Calculated properties

Ge3Si2C (P3m1, No. 156), uniaxial [0001] strain of +1.5% | DFT (PBEsol) | density of states within about 0.4 eV of the Fermi energy 0.173 states/eV per atom | strain energy E_s 2.596 meV atom⁻¹ | uniaxial normal stress (compression negative) 3.103 GPa
MoW3S8 (Imm2, No. 44) | rev-vdW-DF2 | theoretical E_gap 0.91 eV; vs measured: Mo0.25W0.75S2 (alloy, P63/mmc): band gap 2.27 eV (1 layer, 300 K, scanning tunnelling spectroscopy)
BaLi4Sb2 (R-3m, No. 166), sheared by +2.25% between the [0001] and [11-20] axes | HSE03 | theoretical lowest direct band-gap energy E_dir 1.505 eV | median energy of optical excitations 3.717 eV
Cu3S2Se (R3m, No. 160) | N12 | second-order elastic constant C33 137.3 GPa | second-order elastic constant C44 16.08 GPa | ν (Hill average) 0.416 | longitudinal sound speed in the polycrystalline material 4.466 km/s | v_t (polycrystal) 1.690 km/s | Debye temperature (elastic) 218.2 K
murchisite (Cr5S6) (P-31c, No. 163) | hybrid DFT (HSE06) (remark: not the ground state) | theoretical E_gap 0.00 eV
TaNi7 (Fm-3m, No. 225), uniaxial [110] strain of +1.5% | DFT (r2SCAN) (remark: doubtful) | spin polarisation of the electronic states near the Fermi level -77.39 % | largest atomic spin magnetic moment 0.990 μ_B | strain energy E_s 1.732 meV atom⁻¹ | uniaxial normal stress (compression negative) 3.409 GPa
GaAlPAs (Pmm2), +2.25% biaxial strain in the (100) plane | DFT-LDA (remark: without LO-TO splitting) | ω_max(Γ) 400 1/cm
spinel MgV2O4 (Fd-3m, No. 227) | DFT (PBEsol) (remark: not the ground state) | magnetic moment 0.54 Bohr magnetons per atom
Rb2KNF6 (Fm-3m) | DD-r2SCANH | theoretical E_gap 6.63 eV
Pt6GeSi2 (Fmmm, No. 69), +1.6% (001) biaxial strain | DFT (r2SCAN) | average volume per atom 16.2 Å³ per atom
Bi2Te3 (P2_1/m, No. 11) | hybrid DFT (HSE06) | theoretical E_gap 1.33 eV; vs measured: Bi2Te3 (phase not stated): band gap 0.13 eV (single crystal, 298 K, indirect, from absorption edge shape, optical transmission)
CaLa3Ni2Si2 (P1) | DFT (r2SCAN) | density ρ 5.487 g cm⁻³ | nearest-neighbor distance averaged over all atoms 2.543 angstrom | cell length a 6.782 angstrom | cell length b 6.869 angstrom | lattice parameter c 9.416 angstrom | average of the 2 shortest interatomic distances from the Ni site 2.277 angstrom